(110)-oriented Pb2Sn2S3Se surface (P4mm), 14.7 Å slab by HISS+SOC → ionization energy 4.41 eV
(010)-oriented In2Ga3AsSb4 surface (Imm2), 8.8 Å slab by hybrid DFT (HSE06) → ionization energy 4.83 eV
(100)-oriented Pb4SnTe5 surface (I4/mmm), 9.1 Å slab by hybrid DFT (HSE06) → ionization energy 4.80 eV
(11-20)-oriented Pb3Se2Te surface (P-3m1), 8.8 Å slab by optB88-vdW → ionization energy 4.87 eV
(11-20)-oriented KZnP surface (P6_3/mmc), 10.1 Å slab by GAM → ionization energy 3.85 eV
(001)-oriented SnO2 surface (Fd-3m), 4.5 Å slab by DFT (LDA) → ionization energy 6.80 eV; vs observed: SnO2 (rutile, P42/mnm): ionisation energy 8.5 eV
(001)-oriented VOF surface (P4_12_12), 6.1 Å slab by r²SCAN+D3(BJ)-ATM → ionization energy 4.15 eV
Cd2ZnSe3, film with its surfaces parallel to the (110) planes, t_film ≈ 8 Å, surface ∥ parent {21-30}_hex by DFT (LDA) → ionization energy 6.04 eV
PtSi, film with its surfaces parallel to the (101) planes, ca. 8 Å thick, outermost platinum exchanged for nickel by hybrid DFT (HSE06) → ionization energy 4.75 eV
(11-20)-oriented MgPbS2 surface (R-3m), 9.7 Å slab by hybrid DFT (HSE06) → ionization energy 4.63 eV
(100)-oriented Zr2TiO6 surface (P4_2/mnm), 7.1 Å slab by r²SCAN-L → ionization energy 7.42 eV
(001)-oriented LaVO4 surface (I4_1/a), 8.9 Å slab by DFT (LDA) → ionization energy 7.10 eV
(010)-oriented AgInSe2 surface (Pna2_1), 4.3 Å slab by HSEsol → ionization energy 6.23 eV
(10-10)-oriented BaRuV2O8 surface (P-3m1), 4.8 Å slab by HISS (remark: doubtful: this k-mesh is coarse for a metal) → ionization energy 6.91 eV
(010)-oriented AgBi2Se3Cl surface (P2_1/m), 8.2 Å slab by HISS → ionization energy 5.94 eV
HoOF (R-3m), (10-11) surface, 9.7 Å film by DFT-PBEsol → ionization energy 4.21 eV
SnInSbTe4 (R3m), nanosheet, number of layers: 1 by hybrid DFT (HSE06) (remark: doubtful) → ionization energy 5.43 eV
(010)-oriented GaAlS2Se surface (Cm), 11.2 Å slab by WC → ionization energy 5.83 eV
(001)-oriented BeTlBr3 surface (C2/m), 21.7 Å slab by GAM → ionization energy 6.42 eV
(010)-oriented Al5P2As2Sb surface (Cm), 6.0 Å slab by DFT-PBEsol → ionization energy 5.38 eV
Ca2CdI6 (C2/m), nanosheet, number of layers: 1 by DFT (LDA) → ionization energy 6.78 eV
Cu2MoCl6, nanosheet by HISS → ionization energy 7.52 eV
(100)-oriented K2LiScCl6 surface (I4/m), 13.8 Å slab by MS0 → ionization energy 7.23 eV
LaFI2 (P6_3/mmc), nanosheet, 4-layer slab by r²SCAN+D3(BJ) → ionization energy 6.77 eV
(10-10)-oriented Ba2NF surface (R-3m), 3.4 Å slab by DFT-PBEsol → ionization energy 1.68 eV
(010)-oriented Sr2UCu2S5 surface (C2/m), 5.9 Å slab by hybrid DFT (HSE06) (remark: doubtful) → ionization energy 4.33 eV
In2Sb4Te9 (Cm), nanosheet, 2-layer slab by HSE06+D3 (remark: doubtful) → ionization energy 5.31 eV
RbNaO (P4/nmm), (100) surface, 10.1 Å film by SCAN → ionization energy 2.49 eV
(010)-oriented SrSiO3 surface (Pna2_1), 11.3 Å slab by DFT (r2SCAN) → ionization energy 5.67 eV
NaAgC2 (P4/mmm), (110) surface, 10.5 Å film by DFT (r2SCAN) → ionization energy 5.41 eV
Sn4PtS9Se (Cm), nanosheet, number of layers: 1 by DFT (LDA) (remark: doubtful) → ionization energy 6.60 eV
baddeleyite-type TiO2 (P21/c), (010) surface, 9.7 Å film by DFT (LDA) → ionization energy 4.48 eV; vs observed: TiO2 (anatase, I41/amd): ionisation energy 7.3 eV (valence band maximum relative to vacuum)